Formula & Space group & System & Functional & Remark & Result & experimental value \\
\hline
BiPS4 & Ibca & - & r²SCAN+rVV10 & - & cohesive energy 3.45 eV per atom & - \\
zircon-type terbium(III) phosphate & - & - & r²SCAN, Reuss's bound, as under hydrostatic pressure & - & compression modulus 149 GPa & - \\
calcite-type gallium orthoborate & R3̄c, #167 & - & B3LYP & - & E_form -2.30 eV per atom & - \\
silver aluminum ditelluride & I4̄2d, #122 & - & revTPSS & - & volume per atom 30.4 Å³/atom & volume 29.31 Å³/atom (diffraction) \\
rock-salt lanthanum mononitride & - & - & vdW-DF-cx & - & E_form -1.46 eV per atom & formation enthalpy -303.34 kJ/mol, or -1.572 eV/atom (rock-salt, 298 K) \\
Cu₃SbSe₃ & Pnma, #62 & on the r2SCAN structure & DD-r²SCANH with spin-orbit coupling & - & calculated Eg 1.13 eV & band gap 0.95 eV (powder, 295 K, optical absorption edge) \\
Sr₂CaWO₆ & P2₁/c, #14 & on the r2SCAN structure & mBJ & - & calculated Eg 4.39 eV & band gap 3.6 eV (powder, diffuse reflectance) \\
Ag₇AsS₆ & P2₁3, #198 & - & revPBE & - & volume per atom 22.6 Å³/atom & volume 20.52 Å³/atom (diffraction) \\
orthorhombic tungsten(IV) telluride & - & - & AM05 & it relaxed far from the starting structure & volume per atom 40.8 Å³/atom & - \\
CdI2-type cobaltous bromide & - & on the r2SCAN+U+rVV10 structure & HSE & - & calculated Eg 3.56 eV & CoBr2 (P-3m1): band gap 3.0 eV (film, 1 layer, scanning tunnelling spectroscopy) \\
germanium-I & - & - & SCAN & - & compression modulus 72 GPa & bulk modulus 75 GPa (4-coordinated) \\
α-stannous selenide & Pnma, #62 & - & r²SCAN0 & of the electrons alone, at long wavelengths & refractive index 3.31; birefringence magnitude 0.196 & refractive index 3.9 (orthorhombic distorted rock salt, 300 K) \\
manganese germanium phosphide chalcopyrite & - & - & vdW-DF-cx & - & spin contribution to the Mn magnetic moment 3.31 μB & - \\
NaAlGe & P4/nmm, #129 & - & optB88-vdW & - & longitudinal sound velocity 4.56 km/s; shear-wave speed 2.60 km/s; ΘD 308 K & - \\
gamma-copper monoiodide & F4̄3m, #216 & - & vdW-DF-cx & - & calculated Eg 1.18 eV & band gap 3.06 eV (sphalerite, 298 K) \\
molybdenum(II) iodide & Cmce, #64 & - & optB86b-vdW & - & lattice parameter a 15.766 Å; b 12.598 Å; c lattice constant 12.589 Å & a = 15.803, b = 12.562, c = 12.562 Å (diffraction, on the paper's own axes) \\
MnWO4 & P2/c & - & GGA-PBE & - & volume per atom 11.7 Å³/atom & volume 11.58 Å³/atom (diffraction) \\
Cs2SnP2Se6 & P21/c & - & r²SCAN+rVV10, corrected for spin-orbit coupling & - & E_form -0.72 eV per atom & - \\
lead hexaferrite & P6₃/mmc, #194 & - & r²SCAN+D4 & - & spin contribution to the Fe magnetic moment 3.82 μB; spin contribution to the O magnetic moment 0.42 μB & - \\
BaM & P6₃/mmc, #194 & - & PBE+D3 & D3 may have made this false & spin contribution to the Fe magnetic moment 3.54 μB; spin contribution to the O magnetic moment 0.39 μB & ordered moment 4.27 μB (single crystal, for Fe, 4 K, single-crystal neutron diffraction) \\
TiRh & P4/mmm & - & r²SCAN & - & lattice parameter a 2.943 Å; c lattice constant 3.402 Å & a = 4.173 Å (CuAu type) \\
lutetium monosilicide & Cmcm, #63 & - & r²SCAN0 & - & lattice parameter a 4.145 Å; b 10.264 Å; c lattice constant 3.754 Å & a = 4.15, c = 3.75 Å (on the paper's own axes) \\
B1 tantalum(IV) carbide & - & - & vdW-DF2 & - & elastic tensor component C33 611 GPa; elastic tensor component C44 158 GPa; elastic tensor component C66 158 GPa & C44 190 GPa (B1, single crystal, neutron data) \\
α-lithium metaborate & - & - & optB88-vdW & - & E_form -2.59 eV per atom & formation enthalpy -1022 kJ/mol (at 298 K) \\
1T-chromium ditelluride & P3̄m1, #164 & - & r²SCAN & - & E_form -0.37 eV per atom & - \\
rock-salt YbS & Fm-3m & - & HSEsol & of the electrons alone, at long wavelengths & refractive index 2.66; birefringence magnitude 0.000 & - \\
rhodium triantimonide & Im3̄, #204 & - & optB86b-vdW & - & volume per atom 25.3 Å³/atom & volume 24.59 Å³/atom (diffraction) \\
triphylite (lithium iron(II) phosphate) & - & - & r²SCAN0 & - & E_form -2.46 eV per atom & formation enthalpy -1616 kJ/mol (triphylite, 298 K) \\
Ag8GeS6 & Pna21 & - & revPBE & it relaxed far from the starting structure & calculated Eg 0.71 eV & band gap 1.39 eV (single crystal, photocurrent quantum yield spectra) \\
Sc₅Pb₃ & P6₃/mcm, #193 & - & rVV10 & - & magnetic moment per atom 0.00 μ_B/atom & - \\
TlBiS2 & R-3m & - & B3LYP & - & calculated Eg 1.55 eV & band gap 0.4 eV \\
PrAs & Fm-3m & - & rVV10 & - & E_form -1.48 eV per atom & formation enthalpy -1.59 eV/atom (NaCl structure) \\